DFT results

Formula, Space group, Method, Static k value, lab value
BeB2S4, P4_2/m, r2SCAN, 4, -
Nb2TeO7, P21/c, r2SCAN+D4, 38, -
potassium yttrium carbonate, P312, r2SCAN, 6, -
K2TaNbO6, Cm, r2SCAN, 71, "KTa0.50Nb0.50O3 (alloy): static permittivity 290 (at 12.5 GHz, 350 nm film on R-plane sapphire, resonant cavity)"
Li5BaF7, P31c, r2SCAN, 13, -
RbMgBr3, P6_3/mmc, r2SCAN+rVV10, 9, -
Tl4CaBr6, C2/m, r2SCAN+rVV10, 11, -
lead(II) hexacyanoferrate(II), P-3, r2SCAN+rVV10, 11, -
LaBN2, P-6, r2SCAN, 20, -
K2SiF6, P-3m1, r2SCAN, 6, -
CuBe2GaS4, I-4, r2SCAN, 8, -
rock-salt NaCl, Fm-3m, r2SCAN+rVV10, 5, static permittivity 5.9